## rhombohedral NdPmN2 (R-3m, No. 166)
r²SCAN+rVV10 results
average volume per atom: 16.8 Å3/atom

## monoclinic NiCoF6 (P21/c, No. 14)
r²SCAN+U results
average volume per atom: 11.2 Å3/atom

## tetragonal ScVNi2Ge2 (P-4m2, No. 115)
r2SCAN results
average volume per atom: 15.1 Å3/atom

## tetragonal Li3InGe2 (I41/amd, No. 141)
r2SCAN results
average volume per atom: 17.1 Å3/atom

## Li3MoCl6 (Cm)
r²SCAN+D4 results
average volume per atom: 20.1 Å3/atom

## rhombohedral ZrPd3 (R-3m, No. 166)
r2SCAN results
average volume per atom: 16.0 Å3/atom
observed: ZrPd3 (P63/mmc): volume 15.74 Å³/atom (diffraction)

## monoclinic diborane(6) (C2/m, No. 12)
r²SCAN+D4 results
average volume per atom: 9.1 Å3/atom
observed: B2H6 (P21/c): volume 9.92 Å³/atom (diffraction)

## TiNi2Si2 (I4/mmm)
r²SCAN+rVV10 results
average volume per atom: 12.6 Å3/atom

## LiVO2F2 (P21/m)
r2SCAN results
average volume per atom: 10.9 Å3/atom

## Pd2Sn (P-62m)
PBE results
average volume per atom: 17.5 Å3/atom

## LiAg2DyCl6 (R3)
r²SCAN+rVV10 results
average volume per atom: 23.3 Å3/atom

## hexagonal V2AlB6 (P6/mmm, No. 191)
r2SCAN results
average volume per atom: 7.9 Å3/atom

## C2NS2Cl3 (P21/m)
r²SCAN+D4 results
average volume per atom: 21.4 Å3/atom
observed: C2NS2Cl3 (P212121): volume 20.87 Å³/atom (193 K, diffraction)

## orthorhombic TlHgF3 (Pnma, No. 62), without spin polarization
r²SCAN+rVV10 results
average volume per atom: 16.6 Å3/atom

## tetragonal Nb2W3Si3 (I4/m, No. 87)
PBE results
average volume per atom: 15.1 Å3/atom

## orthorhombic Rb2CuBr2Cl2 (Cmce, No. 64)
r²SCAN+rVV10 results
average volume per atom: 29.4 Å3/atom
observed: volume 30.52 Å³/atom (diffraction)